Formula  Symmetry  Case  experimental value  Method  Remark  Result
CoPt2Sn3Te3  Pca21  -  -  DFT-r2SCAN  -  net magnetization 0.00 μB/atom
NiPd  No. 227  elements: metals  -  DFT-r2SCAN  -  lowest E_f (antisite pair) 0.77 eV
TaNbS4  No. 6  -  -  r²SCAN+rVV10  -  largest site-resolved magnetic moment 0.47 Bohr magnetons; saturation magnetisation μ_0M_s 0.00 T; ferromagnetic stabilization energy relative to the lowest competing magnetic order -34 meV per magnetic atom
ReFeB4  No. 51  -  -  DFT-PBEsol  -  computed band gap E_g 0.00 eV
Sr6ZnFe2WO14  No. 5  -  -  r²SCAN+U  the magnetic order is undecided  net magnetization 0.33 μB/atom
LaMoO4  No. 15  -  -  r²SCAN+U  -  ΔE_f -2.87 eV/atom
HgZnO2  R-3m  -  -  DD-r²SCANH with spin-orbit coupling  -  computed band gap E_g 2.51 eV
Ru3SeS5  No. 31  -  -  DFT-HSE06  -  computed minimum direct band gap 2.00 eV; computed band gap including spin-orbit coupling 1.60 eV
BaNb2O6  No. 12  -  BaNb2O6 (P21/c): volume = 13.86 Å³/atom (diffraction)  r²SCANh  -  atomic volume 15.6 Å^3/atom
Co3Ni2Pt  No. 12  -  -  DFT-r2SCAN  -  bulk modulus 225 GPa
LaIn2GaN4  No. 121  -  -  DFT-r2SCAN  -  net magnetization 0.00 μB/atom
NbN  No. 109  -  NbN (Fm-3m): band gap = 0 eV (a metal, no gap)  DFT-r2SCAN  -  computed band gap E_g 0.51 eV
Na2Si7As6  No. 12  -  -  r²SCAN+rVV10  -  mean surface energy of the equilibrium morphology 0.47 J/m^2; relative area of the most exposed facet family in the Wulff construction 47 %; equilibrium crystal shape (ECS) flatness 1.42; elongation of the crystal's equilibrium form 2.23; Wulff shape sphericity Ψ 0.76; 5 nm particle formation energy -0.120 eV/atom
stibioclaudetite (SbAsO3)  -  -  -  r²SCAN+rVV10  -  ΔE_f -1.39 eV/atom
MnCo2Ni2Al5  No. 166  -  -  DFT-r2SCAN  -  net magnetization 0.00 μB/atom
Cu2Ga2Te3S  No. 5  -  -  r²SCAN+rVV10  -  atomic volume 24.5 Å^3/atom
CaCdCo6F16  No. 97  -  -  r²SCAN+U  -  ΔE_f -2.57 eV/atom
Ni9CuZn8TlTe2  I-4m2  -  -  DFT-r2SCAN  the magnetic order is undecided  net magnetization 0.03 μB/atom
(001) Rh7Au5Be10 surface  No. 38  -  -  DFT-r2SCAN  on the RhAu side of (001), next to Rh  E_a(H2* dissociation, r2SCAN) 0.25 eV; E_TS(H2 dissociation, r²SCAN) -0.67 eV
BaCa2Sn3  No. 63  -  -  DFT-r2SCAN  -  net magnetization 0.00 μB/atom
PbS  No. 63  -  -  r²SCAN+rVV10  -  exfoliation energy 28.9 meV Å⁻²; exfoliation energy without dispersion correction 12.1 meV Å⁻²
Al2GeS4  No. 164  -  -  r²SCAN+D4  -  atomic volume 21.2 Å^3/atom
Al5O6(AsO4)  No. 31  -  -  G0W0 with spin-orbit coupling  -  computed band gap E_g 7.40 eV
CoSc2AsI2  No. 156  -  -  r²SCAN+rVV10  -  atomic volume 25.1 Å^3/atom